Within vdW-DF2, TiZrGe (space group P-62m) is found to have an average volume per atom of 19.3 Å^3/atom.
ZnTe (space group F-43m) was studied in bond-order (force field), where its average volume per atom equals 27.4 Å^3/atom. When ZnTe (F-43m) is measured, the volume is 28.08 Å³/atom (diffraction).
ZnRb4P2 (space group R-3m) was studied in BEEF-vdW, where its average volume per atom equals 40.4 Å^3/atom.
Within DFT (LDA), In2CuPd (space group Fm-3m) is found to have an average volume per atom of 16.3 Å^3/atom.
Within HSE03, RhCdIn (space group Imma) is found to have an average volume per atom of 21.0 Å^3/atom.
Within DFT-HSE06, BiCdInBr2Cl4 (space group C2) is found to have an average volume per atom of 34.4 Å^3/atom.
Within DFT (LDA), Pb2TeI2 (space group R-3m) is found to have an average volume per atom of 36.4 Å^3/atom.
Pb2Zr (space group P21/m) was studied in PET-OMAD-S (machine-learned potential), where its average volume per atom equals 24.7 Å^3/atom.
Within DFT-r2SCAN, Zn2PdLaSi (space group I4mm) is found to have an average volume per atom of 19.0 Å^3/atom.
Within PET-OMAD-S (machine-learned potential), VLaBa2O6 (space group Fm-3m) is found to have an average volume per atom of 15.2 Å^3/atom.
Al2ZrGe (space group I4/mmm) was studied in r2SCAN+rVV10, where its average volume per atom equals 17.2 Å^3/atom.
RbI2 (space group I4/mmm) was studied in PET-OMAD-S (machine-learned potential), where its average volume per atom equals 47.2 Å^3/atom.
rhombohedral double perovskite BiBa2SbO6 (+1% (0001) biaxial strain) was studied in PET-OMAD-S (machine-learned potential), where its average volume per atom equals 15.8 Å^3/atom. In experiments on unstrained BiBa2SbO6 (R-3), the volume is 15.66 Å³/atom (diffraction).
Within DFT (LDA), SrPd2In (space group P63/mmc) (+1% uniaxial strain along [11-20]) is found to have an average volume per atom of 21.8 Å^3/atom.
Al4Ga3InSb8 (space group R3m) was studied in DFT-HSE06, where its average volume per atom equals 29.9 Å^3/atom.
Sn6S3Te2Se (space group Cm) was studied in DFT-HSE06, where its average volume per atom equals 28.7 Å^3/atom.
La2Rh3Ni (space group R-3m) was studied in revTPSS, where its average volume per atom equals 17.6 Å^3/atom.
Ag3Pt (space group P4/mmm) was studied in DFT-HSE06, where its average volume per atom equals 16.9 Å^3/atom.
Within DFT-HSE06, BiRbFr2H2F4 (space group I4/mmm) is found to have an average volume per atom of 24.5 Å^3/atom.
Within DFT-PBEsol, rutile NbO2 (space group P42/mnm) (at p = 2.5 GPa) is found to have an average volume per atom of 11.5 Å^3/atom. Experiment gives NbO2 (I41/a) at ambient pressure a volume of 11.59 Å³/atom (diffraction).
CuNaRb3I5 (space group Imm2) was studied in DFT-r2SCAN, where its average volume per atom equals 39.6 Å^3/atom.
Within DFT-HSE06, Mg2TiO4 (space group P-3m1) is found to have an average volume per atom of 11.3 Å^3/atom.
Ni2PtZnN (space group P4/mmm) was studied in DFT (LDA), where its average volume per atom equals 10.9 Å^3/atom.
Within DFT-r2SCAN, Ta2Nb (space group I4/mmm) is found to have an average volume per atom of 18.1 Å^3/atom.
Ta2S5 (space group C2/c) was studied in DFT-PBEsol, where its average volume per atom equals 20.5 Å^3/atom.
Within MACE-MPA-0 (machine-learned potential), AlScBiLaO6 (space group R3) is found to have an average volume per atom of 12.5 Å^3/atom.
Within DFT (LDA), TaScO4 (space group I41md) is found to have an average volume per atom of 11.5 Å^3/atom.
HfSrF6 (space group Fm-3m) was studied in DFT-PBEsol, where its average volume per atom equals 21.4 Å^3/atom. When HfSrF6 (P21/c) is measured, the volume is 15.94 Å³/atom (293 K, diffraction).
Within DFT-HSE06, Al3PtWTi (space group Amm2) is found to have an average volume per atom of 15.0 Å^3/atom.
MnAl (space group Pm-3m) (-1% biaxial strain in the (111) plane) was studied in SevenNet-l3i5 (machine-learned potential), where its average volume per atom equals 12.6 Å^3/atom.
In2SeCl4 (space group I4/mmm) was studied in DFT-r2SCAN, where its average volume per atom equals 31.1 Å^3/atom.
SnNi4Y2Si3 (space group Amm2) was studied in PET-OMat-S (machine-learned potential), where its average volume per atom equals 16.1 Å^3/atom.